First-principles data

Ruddlesden-Popper Ba2SnO4 [I4/mmm]
functional: GGA-PBEsol
calculated band-gap energy: 2.43 eV

MoW2N3 [Amm2], (001)-plane biaxial strain: +2%, cell clamped out of plane
functional: GGA-PBEsol
N(E) within ~0.2 eV of EF: 0.544 states/eV per atom
E_strained − E_unstrained: 22.97 meV atom⁻¹
mean in-plane normal stress in the tension-positive convention: 17.73 GPa

FePd3 [P4/mmm]
functional: GGA-PBEsol
remark: not the ground state
single-crystal elastic constant C12: 90.37 GPa
single-crystal elastic constant C13: 163.1 GPa
single-crystal elastic constant C33: 272.4 GPa
single-crystal elastic constant C44: 103.1 GPa
maximum atom-resolved spin moment: 3.024 μ_B
direction-averaged ωp: 6.508 eV
experiment: FePd3 (Cu3Au type, Pm-3m): ordered moment 2.73 μB (for Fe, 300 K, neutron diffraction and magnetization)

CuCo3 [P-3m1]
functional: MEAM (force field)
atomic volume: 11.3 Å3/atom

Ga3As2Sb [I-4m2]
functional: MS2
atomic volume: 24.8 Å3/atom

IrNiGe [Pmn21]
functional: r²SCAN
atomic volume: 13.2 Å3/atom

SnSrO3 [Imma]
functional: revPBE+D3
atomic volume: 14.0 Å3/atom
experiment: SnSrO3 (Pnma): volume 13.13 Å³/atom (diffraction)

Hg2MgSe2Te [Immm]
functional: GGA-PBE
N(E) within ~0.2 eV of EF: 0.361 states/eV per atom

Li3AuSe2 [Cmme]
functional: GGA-PBE
me*: 0.43 m₀

MnZnTe2 [Pmmm]
functional: GGA-PBE
N(E) within ~0.4 eV of EF: 0.291 states/eV per atom
maximum atom-resolved spin moment: 3.928 μ_B

HfSn2SiO8 [C2], with the lattice vectors of Sn2GeSiO8
functional: GGA-PBE
remark: doubtful
hole effective mass (harmonic mean over directions): 4.957 m₀

Hg8STe7 [Pmmm]
functional: PET-OMat-S (machine-learned potential)
softest optical mode frequency at q = 0 (negative if unstable): -77.42 cm^-1

ZnPbSn2O6 [Cm]
functional: PBE0@PBE
calculated band-gap energy: 3.76 eV

TaO2H [P4/mmm]
functional: r²SCAN
formation energy from the elements: -1.98 eV per atom

Sc2AlN3 [C2/m], C2/m ordered phase, 44% dissimilar pairs
functional: TPSS
remark: doubtful: it includes the strain energy of another functional's geometry
E_rel (reference: C2/m ordering, 50% unlike pairs): -28.52 meV atom⁻¹

Zn6S3SeTe2 [P3m1], (0001)-plane biaxial strain: +0.8%
functional: GGA-PBEsol
me*: 0.12 m₀